formula  symmetry  system  functional  result  experiment
AgAlO2  Pna21  +1.2% biaxial strain in the (010) plane  DFT-PBEsol  lattice parameter along the a axis 5.415 Å; b 6.801 Å; lattice constant c 5.512 Å; ρ_calc 5.459 g/cm^3; average distance from each atom to its closest neighbor 1.902 Å; minimum distance from Ag to its nearest neighbors 2.299 Å  AgAlO2 (Pna21): a = 5.431, b = 6.98, c = 5.375 Å (diffraction, on the paper's own axes)
B3As2Sb  P3m1, No. 156  -1.6% axial strain in the [0001] direction  DFT-PBEsol  lattice parameter along the a axis 3.499 Å; lattice constant c 8.427 Å; ρ_calc 5.652 g/cm^3; average distance from each atom to its closest neighbor 2.076 Å; minimum distance from As to its nearest neighbors 2.030 Å; first-shell As bond distance (max.) 2.120 Å  -